Computed values

| compound | space group | functional | remark | result | lab value |
|---|---|---|---|---|---|
| W2CoIn | Cmcm, #63 | r²SCAN | the magnetic order is undecided | largest site-resolved magnetic moment 1.31 Bohr magnetons; saturation magnetisation μ_0M_s 0.00 T; magnitude of the spin polarization at the Fermi level 0.00 %; energetic preference for ferromagnetism over the lowest-lying alternative ordering -1 meV per magnetic atom | - |
| NaSr5Zn6O12 | P21, #4 | r²SCAN | the magnetic order is undecided | largest site-resolved magnetic moment 0.17 Bohr magnetons; saturation magnetisation μ_0M_s 0.03 T; magnitude of the spin polarization at the Fermi level 41 % | - |
| manganese(II) pyroarsenate | C2, #5 | r²SCAN | - | largest site-resolved magnetic moment 4.20 Bohr magnetons; saturation magnetisation μ_0M_s 0.00 T; energetic preference for ferromagnetism over the lowest-lying alternative ordering -12 meV per magnetic atom | - |
| Ba6Sc2HfNbO12Br2 | P4mm, #99 | r²SCAN+rVV10 | the magnetic order is undecided | largest site-resolved magnetic moment 0.31 Bohr magnetons; saturation magnetisation μ_0M_s 0.02 T; magnitude of the spin polarization at the Fermi level 79 %; energetic preference for ferromagnetism over the lowest-lying alternative ordering 0.0 meV per magnetic atom | - |
| CoWN2 | P63/mmc | r²SCAN | - | largest site-resolved magnetic moment 2.27 Bohr magnetons; saturation magnetisation μ_0M_s 0.00 T; magnitude of the spin polarization at the Fermi level 0.00 %; energetic preference for ferromagnetism over the lowest-lying alternative ordering -71 meV per magnetic atom | - |
| Er4Lu3Pd4 | I4/mmm, #139 | r²SCAN | 4f moments left out | largest site-resolved magnetic moment 0.07 Bohr magnetons; saturation magnetisation μ_0M_s 0.00 T; magnitude of the spin polarization at the Fermi level 0.00 %; energetic preference for ferromagnetism over the lowest-lying alternative ordering -29 meV per magnetic atom | - |
| Lu2YSiC | Cmcm, #63 | r²SCAN | - | largest site-resolved magnetic moment 0.15 Bohr magnetons; saturation magnetisation μ_0M_s 0.14 T; magnitude of the spin polarization at the Fermi level 36 % | - |
| Mn4Fe3CuAs4 | P-42m, #111 | r²SCAN | - | largest site-resolved magnetic moment 3.85 Bohr magnetons; saturation magnetisation μ_0M_s 0.54 T; magnitude of the spin polarization at the Fermi level 46 %; energetic preference for ferromagnetism over the lowest-lying alternative ordering -124 meV per magnetic atom | - |
| AlTi2Se4 | P21/m, #11 | r²SCAN+rVV10 | the magnetic order is undecided | largest site-resolved magnetic moment 1.06 Bohr magnetons; saturation magnetisation μ_0M_s 0.10 T; magnitude of the spin polarization at the Fermi level 10 %; energetic preference for ferromagnetism over the lowest-lying alternative ordering -8 meV per magnetic atom | - |
| AlTi3O8 | Pmmn | r²SCAN+U | the magnetic order is undecided | largest site-resolved magnetic moment 0.59 Bohr magnetons; saturation magnetisation μ_0M_s 0.09 T; energetic preference for ferromagnetism over the lowest-lying alternative ordering 0.0 meV per magnetic atom | - |
| Ni2Pd3Pt5 | P4/mmm, #123 | r²SCAN | - | largest site-resolved magnetic moment 1.05 Bohr magnetons; saturation magnetisation μ_0M_s 0.40 T; magnitude of the spin polarization at the Fermi level 56 %; energetic preference for ferromagnetism over the lowest-lying alternative ordering 42 meV per magnetic atom | - |
| FeTaW6Se16 | Amm2, #38 | r²SCAN+rVV10 | the magnetic order is undecided | largest site-resolved magnetic moment 2.56 Bohr magnetons; saturation magnetisation μ_0M_s 0.02 T; magnitude of the spin polarization at the Fermi level 100 %; energetic preference for ferromagnetism over the lowest-lying alternative ordering 0.0 meV per magnetic atom | - |
| Gd7Cu16FeO32 | P2, #3 | r²SCAN+U | the magnetic order is undecided | largest site-resolved magnetic moment 6.90 Bohr magnetons; saturation magnetisation μ_0M_s 0.72 T; energetic preference for ferromagnetism over the lowest-lying alternative ordering -13 meV per magnetic atom | - |
| MnNiAl2 | I4/mmm, #139 | r²SCAN | - | largest site-resolved magnetic moment 3.03 Bohr magnetons; saturation magnetisation μ_0M_s 0.00 T; magnitude of the spin polarization at the Fermi level 0.00 % | Ni0.5Mn0.5Al (alloy, Pm-3m): saturation moment per atom = 0.385 μB (4 K, vibrating sample magnetometry) |
| Tl2Cu7Sn2O12 | C2/m, #12 | r²SCAN+U+rVV10 | - | largest site-resolved magnetic moment 0.72 Bohr magnetons; saturation magnetisation μ_0M_s 0.00 T; energetic preference for ferromagnetism over the lowest-lying alternative ordering -1.8 meV per magnetic atom | - |
| rock-salt manganese monoxide | - | r²SCAN | - | largest site-resolved magnetic moment 4.17 Bohr magnetons; saturation magnetisation μ_0M_s 0.00 T; energetic preference for ferromagnetism over the lowest-lying alternative ordering -116 meV per magnetic atom | ordered moment = 4.79 μB (for Mn) |